{"formula": "CuPt-ordered In0.5Ga0.5P", "sg": "R3m", "case": "at 1 GPa", "xc": "HSE06@PBE", "theoretical band gap [eV]": 1.5, "measured": "In0.5Ga0.5P (CuPt-ordered, R3m) at ambient pressure: band gap = 1.85 eV (298 K, ordered alloy, smallest gap observed)"}
{"formula": "rock-salt SiC", "sg": "Fm-3m", "xc": "GGA-PBEsol", "density of states within about 0.2 eV of the Fermi level [states/eV per atom]": 0.139, "energy relative to the P3m1 structure [meV/atom]": 656.0}
{"formula": "1T-HfS2", "sg": "P-3m1", "xc": "DFT-LDA", "remark": "without LO-TO splitting", "top optical phonon [cm-1]": 340, "measured": "highest zone-centre phonon = 338 cm⁻¹ (Raman at room temperature)"}
{"formula": "ScSb3Se3Te3", "sg": "Cm", "xc": "GGA-PBE", "remark": "doubtful", "hole mass (harmonic mean over directions) [m_e]": 0.710}